Simulation summary

K2NaAlAs2 in Ibam, No. 72
functional: PBE
Hill shear modulus: 14.42 GPa
isotropic Young's modulus in the Voigt–Reuss–Hill (VRH) scheme: 35.42 GPa
ν_VRH: 0.228
longitudinal sound velocity vl (polycrystalline): 3.857 km s⁻¹
transverse elastic wave velocity in the polycrystal: 2.289 km s⁻¹
ΘD (elastic): 248.6 K

SnGe4STe4 in R3m, No. 160
functional: PET-OMat-S (machine-learned potential)
Hill shear modulus: 17.56 GPa
isotropic Young's modulus in the Voigt–Reuss–Hill (VRH) scheme: 44.03 GPa
elastic stiffness constant C11: 68.10 GPa
elastic stiffness constant C12: 21.72 GPa
elastic stiffness constant C13: 21.02 GPa
elastic stiffness constant C33: 29.19 GPa

Co3NiHfZrSi4 in P2, No. 3
functional: MACE-MPA-0 (machine-learned potential)
Hill shear modulus: 95.34 GPa
isotropic Young's modulus in the Voigt–Reuss–Hill (VRH) scheme: 243.4 GPa
highest Γ-point phonon frequency of the simulation cell: 469.0 cm⁻¹
E_mix (ref. Co4HfZrSi4 and Ni4HfZrSi4, both Cmmm): 4.697 meV atom⁻¹
ν_VRH: 0.276
longitudinal sound velocity vl (polycrystalline): 6.389 km s⁻¹

fcc Cu
functional: PET-MAD-S 1.6 (machine-learned potential)
Hill shear modulus: 44.25 GPa
isotropic Young's modulus in the Voigt–Reuss–Hill (VRH) scheme: 119.4 GPa
elastic stiffness constant C11: 164.2 GPa
elastic stiffness constant C12: 115.8 GPa
elastic stiffness constant C44: 66.26 GPa
ν_VRH: 0.349
lab value: shear modulus 44 GPa (fcc), Young's modulus 130 GPa (fcc), C11 169 GPa (cubic, 298 K), C12 121 GPa (single crystal, 300 K), C44 75.39 GPa (single crystal, 300 K), Poisson's ratio 0.33 (fcc, approximate)

HgZn4Se3Te2 in R3m, No. 160
functional: PET-OMAD-S (machine-learned potential)
Hill shear modulus: 21.25 GPa
isotropic Young's modulus in the Voigt–Reuss–Hill (VRH) scheme: 56.16 GPa
elastic stiffness constant C11: 81.24 GPa
elastic stiffness constant C12: 35.96 GPa
elastic stiffness constant C13: 34.62 GPa
elastic stiffness constant C33: 101.9 GPa

YSc2N3 in Immm, No. 71
functional: PBEsol
Hill shear modulus: 145.9 GPa
isotropic Young's modulus in the Voigt–Reuss–Hill (VRH) scheme: 350.4 GPa

In6AlAs4Sb3 in Imm2, No. 44
functional: PET-OMat-S (machine-learned potential)
Hill shear modulus: 22.61 GPa
isotropic Young's modulus in the Voigt–Reuss–Hill (VRH) scheme: 57.97 GPa

Zn3CdTe2Se2 in Fmm2, No. 42
functional: Stillinger-Weber (force field)
Hill shear modulus: 28.71 GPa
isotropic Young's modulus in the Voigt–Reuss–Hill (VRH) scheme: 74.97 GPa
highest Γ-point phonon frequency of the simulation cell: 307.0 cm⁻¹
E_mix (ref. Cd2TeSe and Zn2TeSe, both P-4m2): 7.150 meV atom⁻¹
ν_VRH: 0.305
longitudinal sound velocity vl (polycrystalline): 4.285 km s⁻¹

Al2InGa9N12 in Cm, No. 8
functional: GFN1-xTB (tight binding)
Hill shear modulus: 48.50 GPa
isotropic Young's modulus in the Voigt–Reuss–Hill (VRH) scheme: 123.9 GPa
highest Γ-point phonon frequency of the simulation cell: 528.7 cm⁻¹
E_mix (ref. InGa3N4 and AlGa3N4, both Cm): -12.32 meV atom⁻¹
ν_VRH: 0.277
Vickers hardness HV from an empirical formula: 7.323 GPa

LuSc3Au4Sn4 in P-43m, No. 215
functional: PET-OMAD-S (machine-learned potential)
Hill shear modulus: 41.78 GPa
isotropic Young's modulus in the Voigt–Reuss–Hill (VRH) scheme: 109.0 GPa
highest Γ-point phonon frequency of the simulation cell: 217.9 cm⁻¹
E_mix (ref. ScAuSn and LuAuSn, both F-43m): 5.501 meV atom⁻¹
ν_VRH: 0.305
longitudinal sound velocity vl (polycrystalline): 3.916 km s⁻¹

In2AsP in P-4m2
functional: MACE-MPA-0 (machine-learned potential)
Hill shear modulus: 24.39 GPa
isotropic Young's modulus in the Voigt–Reuss–Hill (VRH) scheme: 64.56 GPa
E_mix (ref. InAs and InP, both F-43m): 0.136 meV atom⁻¹
ν_VRH: 0.323
longitudinal sound velocity vl (polycrystalline): 4.341 km s⁻¹
transverse elastic wave velocity in the polycrystal: 2.218 km s⁻¹

Sn3ZnO4 in Pmm2
functional: MACE-MPA-0+D3(BJ) (machine-learned potential)
Hill shear modulus: 16.89 GPa
isotropic Young's modulus in the Voigt–Reuss–Hill (VRH) scheme: 44.64 GPa
ν_VRH: 0.322

HfTaSi in Fmmm
functional: SevenNet-l3i5 (machine-learned potential)
Hill shear modulus: 72.26 GPa
isotropic Young's modulus in the Voigt–Reuss–Hill (VRH) scheme: 191.2 GPa

LuZrPt3Au in Cm
functional: SevenNet-l3i5 (machine-learned potential)
Hill shear modulus: 46.06 GPa
isotropic Young's modulus in the Voigt–Reuss–Hill (VRH) scheme: 125.3 GPa
highest Γ-point phonon frequency of the simulation cell: 175.4 cm⁻¹

FeMoAs2 in Pmn21, No. 31
functional: PET-OMat-S (machine-learned potential)
Hill shear modulus: 67.93 GPa
isotropic Young's modulus in the Voigt–Reuss–Hill (VRH) scheme: 174.5 GPa
ν_VRH: 0.285
longitudinal sound velocity vl (polycrystalline): 5.287 km s⁻¹
transverse elastic wave velocity in the polycrystal: 2.901 km s⁻¹
ΘD (elastic): 386.1 K

Ba4Hf2Zr2S11O in I4/mmm, No. 139
functional: SevenNet-0 (machine-learned potential)
Hill shear modulus: 31.35 GPa
isotropic Young's modulus in the Voigt–Reuss–Hill (VRH) scheme: 82.52 GPa
highest Γ-point phonon frequency of the simulation cell: 631.6 cm⁻¹
ν_VRH: 0.316
longitudinal sound velocity vl (polycrystalline): 4.903 km s⁻¹
transverse elastic wave velocity in the polycrystal: 2.543 km s⁻¹